{"compound": "AlCl3", "space_group": "C2/m", "system": "-0.75% biaxial strain in the (001) plane", "method": "PBE+D3(BJ)", "total energy per atom referenced to zero strain [meV/atom]": 0.857, "mean in-plane stress σ_∥ (positive = tensile) [GPa]": -0.741}
{"compound": "3C-SiC", "system": "-0.75% strain applied along the [110] axis", "method": "WC", "calculated electronic band gap [eV]": 1.2, "measured": "unstrained SiC (3C, F-43m): band gap = 2.36 eV (298 K)"}
{"compound": "KNa4LiSb2 (potassium sodium lithium antimonide)", "space_group": "R-3m", "method": "GGA-PBEsol", "directional harmonic mean hole mass ⟨1/m_h*⟩⁻¹ [m_e]": 0.419}
{"compound": "Li2TaNbO6 (lithium tantalum niobium oxide)", "space_group": "R-3", "method": "PET-OMat-S (machine-learned potential)", "incompressibility [GPa]": 139}
{"compound": "TiSeTe", "system": "sheet, on the lattice of HfSeTe", "method": "DFT-LDA", "remark": "doubtful", "mean density of states in a window of roughly ±0.2 eV centred on E_F [states/eV per atom]": 0.309}
{"compound": "YSc2In3N6 (yttrium scandium indium nitride)", "space_group": "Cm", "method": "GGA-PBE", "minimum distance from In to its nearest neighbors [angstrom]": 2.309, "longest In–neighbour distance in the first coordination sphere [angstrom]": 2.407}
{"compound": "zinc-blende GaAs", "space_group": "F-43m", "system": "+1.5% biaxial strain in the (001) plane", "method": "PBE+D3(BJ)", "remark": "doubtful: the gap is so narrow that the bands may be crossed or inverted", "calculated smallest direct gap [eV]": 0.093, "measured": "unstrained GaAs (F-43m): band gap = 1.43 eV (bulk)"}
{"compound": "ordered Mo0.5W0.5Co3", "space_group": "P-6m2", "method": "EAM (force field)", "lowest optical-branch frequency at the BZ center (negative for an imaginary mode) [cm-1]": -89.97}
{"compound": "L12 Pd3Mn", "space_group": "Pm-3m", "method": "GGA-PBE", "density [g/cc]": 10.30, "average nearest-neighbour interatomic distance [angstrom]": 2.773, "unit cell dimension a [angstrom]": 3.921, "average Mn-site bond length (12 nearest neighbors) [angstrom]": 2.773}
{"compound": "H4FeO2Cl2", "space_group": "C2/m", "method": "PBE+U", "maximum spin magnetic moment on a single atom [Bohr magnetons]": 3.611}
{"compound": "A15 V3Ge", "method": "r²SCAN", "atomic volume [A^3/atom]": 13, "measured": "volume = 13.65 Å³/atom (diffraction)"}
{"compound": "Rb2CrF6", "space_group": "Fm-3m", "system": "+2% biaxial strain in the (001) plane", "method": "GGA-PBEsol", "remark": "doubtful: the average over energy may be far from the value at the Fermi level itself, and can even change the other way", "mean density of states in a window of roughly ±0.2 eV centred on E_F [states/eV per atom]": 0.829}
{"compound": "Cu2CdO4 (copper cadmium oxide)", "space_group": "Fd-3m", "method": "DFT-LDA", "mean density of states in a window of roughly ±0.4 eV centred on E_F [states/eV per atom]": 0.866, "electron spin polarization in an energy window around E_F [%]": 2.14, "maximum spin magnetic moment on a single atom [Bohr magnetons]": 0.373, "total-energy difference E − E_I41/amd [meV/atom]": 58.72}
{"compound": "Sc2InAl3N6 (scandium indium aluminum nitride)", "space_group": "Amm2", "method": "GGA-PBE", "calculated electronic band gap [eV]": 0.6}
{"compound": "InGaSeTe", "space_group": "P3m1", "method": "PBE+D3", "calculated electronic band gap [eV]": 0.3}
{"compound": "Ga5NP3As", "space_group": "Imm2", "method": "r2SCAN+D3(BJ)", "atomic volume [A^3/atom]": 18}
{"compound": "AsI3", "space_group": "R-3", "method": "DFT-LDA", "remark": "without LO-TO splitting", "top zone-centre optical mode [cm-1]": 205, "measured": "highest zone-centre phonon = 216 cm⁻¹ (solid-state vibrational spectra)"}
{"compound": "NbMo3S7Se", "space_group": "P3m1", "method": "DFT-LDA", "remark": "doubtful: it includes the strain energy of another functional's geometry", "enthalpy of formation [eV per atom]": -1.1}
{"compound": "wurtzite CdS", "method": "revTPSS", "atomic volume [A^3/atom]": 26, "measured": "volume = 25.12 Å³/atom (diffraction)"}
{"compound": "Si3C2Ge", "space_group": "Imm2", "system": "-2% biaxial strain in the (001) plane", "method": "r²SCAN", "mean density of states in a window of roughly ±0.2 eV centred on E_F [states/eV per atom]": 0.114, "mean in-plane stress σ_∥ (positive = tensile) [GPa]": -6.087}
{"compound": "CaFe4O8", "space_group": "R-3m", "method": "PET-OMat-S (machine-learned potential)", "atomic volume [A^3/atom]": 12}
{"compound": "Sc2MgHfO6", "space_group": "R-3", "system": "at 3 GPa", "method": "rSCAN", "remark": "doubtful", "m_e* [m_e]": 1.42}
{"compound": "L12 Ni3Ge", "system": "under an applied pressure of 4 GPa", "method": "AM05", "calculated electronic band gap [eV]": 0.0}
{"compound": "PbHg5S3Se3", "space_group": "Cm", "method": "r2SCAN0", "calculated electronic band gap [eV]": 1.3}